Simulation summary

According to MACE-MPA-0 (machine-learned potential), Mg2Zn2Sn3GeO12 (space group R3) has a G$_{VRH}$ of 61.14 GPa, a Hill Young's modulus E$_{H}$ of 161.6 GPa, an elastic constant C$_{11}$ of 281.4 GPa, an elastic constant C$_{12}$ of 129.0 GPa, an elastic constant C$_{13}$ of 83.48 GPa and an elastic constant C$_{33}$ of 222.7 GPa.
At the GGA-PBE level, CdZn3S2Se2 (space group P3m1) shows a G$_{VRH}$ of 24.59 GPa, a Hill Young's modulus E$_{H}$ of 64.64 GPa, an elastic constant C$_{11}$ of 91.46 GPa and an elastic constant C$_{12}$ of 43.60 GPa.
According to MACE-MPA-0 (machine-learned potential), Fe$_{12}$Pt$_{2}$SiGe (space group I4/mmm) has a G$_{VRH}$ of 53.83 GPa, a Hill Young's modulus E$_{H}$ of 145.4 GPa, a maximum zone-centre vibrational frequency of the computational cell of 304.1 cm^-1 and a ΔH$_{mix}$ relative to Fe$_{6}$PtGe (P4/mmm) and Fe$_{6}$PtSi (P4/mmm) of 1.318 meV/atom.
According to GGA-PBEsol, Mg$_{3}$ZnSiGeO$_{8}$ (space group P3m1) has a G$_{VRH}$ of 45.52 GPa, a Hill Young's modulus E$_{H}$ of 121.6 GPa, a maximum zone-centre vibrational frequency of the computational cell of 936.2 cm^-1, a ΔH$_{mix}$ relative to Mg$_{3}$ZnSi$_{2}$O$_{8}$ (P$\bar{3}$m1) and Mg$_{3}$ZnGe$_{2}$O$_{8}$ (P$\bar{3}$m1) of 0.769 meV/atom, a VRH Poisson's ratio of 0.336 and a longitudinal wave velocity of the polycrystalline aggregate of 6.740 km s⁻¹.
At the GGA-PBEsol level, AlGaP$_{2}$O$_{8}$ (space group C2) shows a G$_{VRH}$ of 25.31 GPa, a Hill Young's modulus E$_{H}$ of 47.08 GPa, a ΔH$_{mix}$ relative to GaPO$_{4}$ (C2221) and AlPO$_{4}$ (C2221) of 0.494 meV/atom, a VRH Poisson's ratio of -0.070, a longitudinal wave velocity of the polycrystalline aggregate of 4.194 km s⁻¹ and a shear sound speed (polycrystalline) of 3.061 km s⁻¹.
According to PET-OMAD-S (machine-learned potential), SnPbPCl (space group P2/m) has a G$_{VRH}$ of 19.24 GPa, a Hill Young's modulus E$_{H}$ of 50.65 GPa, a maximum zone-centre vibrational frequency of the computational cell of 242.6 cm^-1, a VRH Poisson's ratio of 0.316, a longitudinal wave velocity of the polycrystalline aggregate of 3.388 km s⁻¹ and a shear sound speed (polycrystalline) of 1.756 km s⁻¹.
According to PET-MAD-S 1.6 (machine-learned potential), Al$_{4}$In$_{2}$P$_{2}$As$_{3}$Sb (space group Cm) has a G$_{VRH}$ of 33.84 GPa, a Hill Young's modulus E$_{H}$ of 86.10 GPa, a maximum zone-centre vibrational frequency of the computational cell of 412.1 cm^-1, a ΔH$_{mix}$ relative to In$_{6}$P$_{2}$As$_{3}$Sb (Cm) and Al$_{6}$P$_{2}$As$_{3}$Sb (Cm) of 12.54 meV/atom, a VRH Poisson's ratio of 0.272 and an empirical-model Hv of 5.110 GPa.
According to PET-OMat-S (machine-learned potential), CoCu (space group C2/m) has a G$_{VRH}$ of 55.89 GPa, a Hill Young's modulus E$_{H}$ of 151.0 GPa, a VRH Poisson's ratio of 0.351, a longitudinal wave velocity of the polycrystalline aggregate of 5.216 km s⁻¹, a shear sound speed (polycrystalline) of 2.498 km s⁻¹ and a Debye temperature from elastic wave velocities of 372.1 K.
At the PET-OMat-S (machine-learned potential) level, Pt$_{2}$Pd$_{3}$ (space group C2/m) shows a G$_{VRH}$ of 41.07 GPa, a Hill Young's modulus E$_{H}$ of 115.2 GPa, a maximum zone-centre vibrational frequency of the computational cell of 196.9 cm^-1, a VRH Poisson's ratio of 0.402, a longitudinal wave velocity of the polycrystalline aggregate of 4.044 km s⁻¹ and a shear sound speed (polycrystalline) of 1.636 km s⁻¹.
At the PET-OMat-S (machine-learned potential) level, SiSn (space group Pmma) shows a G$_{VRH}$ of 29.60 GPa and a Hill Young's modulus E$_{H}$ of 74.69 GPa.
According to PBEsol+D3, Hg$_{2}$SSe (space group P3m1) (remark: doubtful) has a G$_{VRH}$ of 8.90 GPa, a Hill Young's modulus E$_{H}$ of 25.47 GPa, an elastic constant C$_{11}$ of 72.55 GPa, an elastic constant C$_{12}$ of 58.17 GPa, an elastic constant C$_{13}$ of 50.59 GPa and an elastic constant C$_{33}$ of 83.57 GPa.
According to PET-MAD-S 1.6+D3(BJ) (machine-learned potential), Al$_{5}$PAs$_{3}$Sb (space group Imm2) has a G$_{VRH}$ of 38.10 GPa, a Hill Young's modulus E$_{H}$ of 96.28 GPa, a VRH Poisson's ratio of 0.264, an empirical-model Hv of 5.753 GPa, a longitudinal wave velocity of the polycrystalline aggregate of 5.699 km s⁻¹ and a shear sound speed (polycrystalline) of 3.229 km s⁻¹.
According to MACE-MPA-0+D3(BJ) (machine-learned potential), In$_{9}$Al$_{2}$GaSe$_{12}$ (space group P31m) has a G$_{VRH}$ of 15.66 GPa, a Hill Young's modulus E$_{H}$ of 40.20 GPa, a maximum zone-centre vibrational frequency of the computational cell of 334.6 cm^-1 and a ΔH$_{mix}$ relative to In$_{3}$GaSe$_{4}$ (P3m1) and In$_{3}$AlSe$_{4}$ (P3m1) of -2.993 meV/atom.
At the WC level, Cd$_{3}$HgSe$_{4}$ (space group P$\bar{4}$3m) shows a G$_{VRH}$ of 12.62 GPa, a Hill Young's modulus E$_{H}$ of 35.09 GPa, a ΔH$_{mix}$ relative to HgSe (F$\bar{4}$3m) and CdSe (F$\bar{4}$3m) of 3.637 meV/atom, a VRH Poisson's ratio of 0.391, a longitudinal wave velocity of the polycrystalline aggregate of 3.370 km s⁻¹ and a shear sound speed (polycrystalline) of 1.427 km s⁻¹.
At the SevenNet-0+D3(BJ) (machine-learned potential) level, Hf$_{2}$ZrSnTi$_{4}$O$_{16}$ (space group C2) (remark: doubtful: it relaxed to a cell whose proportions differ from the given one's by over 8%) shows a G$_{VRH}$ of 74.94 GPa, a Hill Young's modulus E$_{H}$ of 200.1 GPa, a maximum zone-centre vibrational frequency of the computational cell of 747.9 cm^-1 and a ΔH$_{mix}$ relative to HfZrTi$_{2}$O$_{8}$ (I$\bar{4}$) and HfSnTi$_{2}$O$_{8}$ (I$\bar{4}$) of -9.235 meV/atom.
At the PET-OMat-S (machine-learned potential) level, Zn$_{3}$InSe$_{3}$S (space group P4/mmm) shows a G$_{VRH}$ of 33.15 GPa, a Hill Young's modulus E$_{H}$ of 84.37 GPa, a maximum zone-centre vibrational frequency of the computational cell of 246.9 cm^-1, a VRH Poisson's ratio of 0.273, a longitudinal wave velocity of the polycrystalline aggregate of 4.228 km s⁻¹ and a shear sound speed (polycrystalline) of 2.364 km s⁻¹.
According to MACE-MPA-0+D3(BJ) (machine-learned potential), InAlO$_{3}$ (space group R3c) has a G$_{VRH}$ of 95.71 GPa, a Hill Young's modulus E$_{H}$ of 242.5 GPa, an elastic constant C$_{11}$ of 360.6 GPa, an elastic constant C$_{12}$ of 156.6 GPa, an elastic constant C$_{13}$ of 90.46 GPa and an elastic constant C$_{33}$ of 228.6 GPa.
According to GGA-PBE, LiGaAsI (space group R3m) has a G$_{VRH}$ of 15.94 GPa, a Hill Young's modulus E$_{H}$ of 40.99 GPa, an elastic constant C$_{11}$ of 71.92 GPa, an elastic constant C$_{12}$ of 22.27 GPa and an elastic constant C$_{13}$ of 12.99 GPa.
According to PET-MAD-S 1.6 (machine-learned potential), VBGe$_{2}$ (space group P3m1) has a G$_{VRH}$ of 31.56 GPa, a Hill Young's modulus E$_{H}$ of 83.50 GPa, an elastic constant C$_{11}$ of 144.6 GPa, an elastic constant C$_{12}$ of 70.74 GPa, an elastic constant C$_{13}$ of 29.64 GPa and an elastic constant C$_{33}$ of 160.4 GPa.
At the MACE-MPA-0+D3(BJ) (machine-learned potential) level, WMoSe3Te (space group P2/m) shows a G$_{VRH}$ of 31.61 GPa and a Hill Young's modulus E$_{H}$ of 80.18 GPa.
At the PET-OMAD-S (machine-learned potential) level, Ti2WSi5Ge (space group C2) shows a G$_{VRH}$ of 113.9 GPa, a Hill Young's modulus E$_{H}$ of 275.8 GPa, a maximum zone-centre vibrational frequency of the computational cell of 397.0 cm^-1, a ΔH$_{mix}$ relative to Ti$_{2}$WGe$_{6}$ (C222) and Ti$_{2}$WSi$_{6}$ (C222) of 14.76 meV/atom, a VRH Poisson's ratio of 0.210 and a longitudinal wave velocity of the polycrystalline aggregate of 6.881 km s⁻¹.
At the GGA-PBEsol level, BiRuO$_{3}$ (space group R3c) shows a G$_{VRH}$ of 67.24 GPa, a Hill Young's modulus E$_{H}$ of 181.5 GPa, an elastic constant C$_{11}$ of 313.9 GPa, an elastic constant C$_{12}$ of 215.8 GPa, an elastic constant C$_{13}$ of 133.5 GPa and an elastic constant C$_{33}$ of 257.2 GPa.
At the MACE-MPA-0 (machine-learned potential) level, Mn$_{2}$Al$_{2}$PbGe (space group P4mm) shows a G$_{VRH}$ of 42.57 GPa, a Hill Young's modulus E$_{H}$ of 107.1 GPa, an elastic constant C$_{11}$ of 132.4 GPa, an elastic constant C$_{12}$ of 20.78 GPa, an elastic constant C$_{13}$ of 51.54 GPa and an elastic constant C$_{33}$ of 167.1 GPa.
At the PET-OMat-S (machine-learned potential) level, cesium nickel chloride (CsNiCl$_{3}$) (space group P6$_{3}$/mmc) shows a G$_{VRH}$ of 6.44 GPa, a Hill Young's modulus E$_{H}$ of 17.03 GPa, an elastic constant C$_{11}$ of 26.69 GPa, an elastic constant C$_{12}$ of 9.44 GPa, an elastic constant C$_{13}$ of 6.64 GPa and an elastic constant C$_{33}$ of 48.47 GPa. Experimentally, it has a C11 of 35.8 GPa (295 K, ultrasonic phase comparison), a C13 of 10 GPa (295 K, ultrasonic phase comparison) and a C33 of 62.5 GPa (295 K, ultrasonic phase comparison).